Simulation summary

crystal	symmetry	case	theory	remark	result	experiment
orthorhombic PrScO$_{3}$	-	-	vdW-DF3-opt2	-	cell volume per atom 13 Å3/atom	volume = 13.01 Å³/atom (298 K, diffraction)
Ba3ZnSb2O9	P63/mmc	-	revPBE	-	optical dielectric constant 4.34	-
fluorite CaF$_{2}$	-	-	PBE+D3	-	theoretical minimum direct band gap 7.53 eV	smallest direct gap = 12.1 eV (far-UV reflectance)
Li$_{2}$ZnGe	F-43m, no. 216	geometry optimized with r2SCAN	G0W0 from r2SCAN	-	theoretical energy band gap 0.4 eV	-
L12 PdAu3	Pm-3m	-	DFT (PBEsol)	-	E$_{form}$ -0.1 eV atom⁻¹	PdAu3 (alloy, Fm-3m): formation enthalpy = -32 kJ/mol, or -0.082 eV/atom (298 K, direct reaction calorimetry)
ErPt$_{2}$	Fd-3m, no. 227	-	DFT-LDA	-	unit cell dimension a 7.496 Å	a = 7.575 Å (diffraction)
Li$_{2}$SO$_{4}$·H$_{2}$O	P2$_{1}$, no. 4	geometry optimized with r2SCAN	G0W0 from r2SCAN	-	theoretical energy band gap 9.8 eV	-
LaCuOS	P4/nmm, no. 129	-	DFT (PBEsol)	-	E$_{form}$ -2.1 eV atom⁻¹	-
NbBr$_{5}$	P-1, no. 2	-	r2SCAN+D4	-	E$_{form}$ -1.0 eV atom⁻¹	NbBr5 (phase not stated): formation enthalpy = -556.5 kJ/mol (298 K)
1T-HfTe$_{2}$	P-3m1, no. 164	-	vdW-DF-cx	-	cell volume per atom 29 Å3/atom	-
Mo$_{2}$N	I4$_{1}$/amd, no. 141	-	PBE+U	-	bulk modulus B$_{0}$ 117 GPa	Mo2N (phase not stated): bulk modulus = 301 GPa
Pb$_{2}$(VO)$_{3}$(SeO$_{3}$)$_{5}$	Pnma, no. 62	-	revPBE	it relaxed far from the starting structure	E$_{form}$ -1.2 eV atom⁻¹	-
PbBrF	P4/nmm, no. 129	-	DFT (PBE)	-	E$_{form}$ -1.7 eV atom⁻¹	-
beta-AgI	-	-	rev-vdW-DF2	-	cell volume per atom 35 Å3/atom	volume = 34.03 Å³/atom (diffraction)
antifluorite Mg2Ge	Fm-3m	-	LAK	-	theoretical minimum direct band gap 2.07 eV	smallest direct gap = 1.6 eV (fluorite, Γ15 to Γ1 transition, from optical spectra)
CuSO4·5H2O	P-1	-	revPBE+D3	-	E$_{form}$ -1.0 eV atom⁻¹	formation enthalpy = -2279.6 kJ/mol for CuSO4(H2O)5 (chalcanthite, 298.15 K)